CaAuAs (P6₃/mmc) | GGA-PBE (remark: without LO-TO splitting) | highest-frequency Γ mode without LO–TO splitting 212 1/cm
Ti₂MoNbRu₄ (Pmmm), -2.4% biaxial strain in the (100) plane | PET-MAD-S 1.6 (machine-learned potential) | strain energy per atom 16.29 meV/atom | average in-plane normal stress (+ tensile, − compressive) -6.981 GPa
InGa₂P₃ (P6₃mc) | GGA-PBE | GH 41.34 GPa | Hill-averaged Young's modulus 103.2 GPa | elastic constant C11 126.0 GPa | elastic constant C12 42.69 GPa | elastic constant C13 30.63 GPa
tetragonal CsO2 (I4/mmm), -1.2% biaxial strain in the (001) plane | GGA-PBEsol | ε⊥ (normal to the (001) plane) 0.216 %
InGaAsSb (R3m), +2% biaxial strain in the (10-10) plane | GGA-PBEsol | density of states at the Fermi level 0.111 states/eV per atom | strain energy per atom 6.192 meV/atom | average in-plane normal stress (+ tensile, − compressive) 1.708 GPa
SiSbAsO7 (P63), at 20 GPa | r2SCAN+rVV10 | electron effective mass 0.47 m_0
AlIn₃P₄ (P-43m), -1% uniaxial strain along [110] | GW (G0W0@PBEsol) | calculated minimum direct energy gap 1.786 eV; vs experiment: AlIn3P4 (alloy, P63mc): band gap 2.05 eV (nanostructure, 300 K, cathodoluminescence)
MoWS2Te2, sheet | GGA-PBEsol | mean nearest-neighbour distance 2.501 Å | distance between the outermost atomic planes 3.379 Å | a 3.313 Å | b lattice parameter 5.740 Å | average W-site bond length (3 nearest neighbors) 2.408 Å
zinc-blende indium phosphide, -1.5% uniaxial strain along [110] | GFN1-xTB (tight binding) | lowest zone-center optical phonon frequency (negative if imaginary) 334.2 1/cm
rock-salt sodium fluoride, +2% biaxial strain in the (111) plane | GGA-PBE | atomic volume 13 Å^3/atom; vs experiment: unstrained NaF (Fm-3m): volume 12.49 Å³/atom (341 K, diffraction)
Si₄GeSn₃ (P2) | r²SCAN | atomic volume 25 Å^3/atom
Ga₂Al₂GeO₈ (C2/m) | GGA-PBE | ΔEf -2.2 eV atom⁻¹
HgZnS₂ (P3m1) | DFT-LDA | elastic constant C13 53.06 GPa | elastic constant C33 139.4 GPa | elastic constant C44 21.02 GPa | Poisson's ratio (Voigt–Reuss–Hill average) 0.353 | longitudinal sound velocity vl (polycrystalline) 4.039 km s⁻¹ | polycrystalline shear wave velocity 1.925 km s⁻¹
LiMgAuSn (F-43m) | vdW-DF-cx | elastic constant C44 42.05 GPa | Poisson's ratio (Voigt–Reuss–Hill average) 0.378
ScGa2AlN4 (P-42m), at 8 GPa | GW (G0W0@PBE) | calculated minimum direct energy gap 4.343 eV
W₃N₈ (Cmmm), -0.5% biaxial strain in the (100) plane | SevenNet-0 (machine-learned potential) (remark: doubtful: it relaxed to a cell whose proportions differ from the given one's by over 8%) | strain energy per atom 0.907 meV/atom | average in-plane normal stress (+ tensile, − compressive) -2.329 GPa